| crystal | space group | method | remark | result | observed |
|---|---|---|---|---|---|
| americium(III) oxychloride | P4/nmm, #129 | DFT-HSE06 | - | magnetization M 2.00 μB/atom | - |
| LiMgPdSn | F-43m | DFT-PBEsol | - | atomic volume 16.6 Å^3/atom | volume = 16.54 Å³/atom (diffraction) |
| AlMo3 | Immm | LAK | - | electronic DOS in a window of about ±0.2 eV centered on the Fermi energy 0.689 states/eV per atom; ⟨vF⟩ 4.025 10⁵ m/s | - |
| Ti3MoC4 | R-3m | DFT-PBEsol | without LO-TO splitting | highest phonon wavenumber at q = 0 (without LO–TO splitting) 730 cm-1 | - |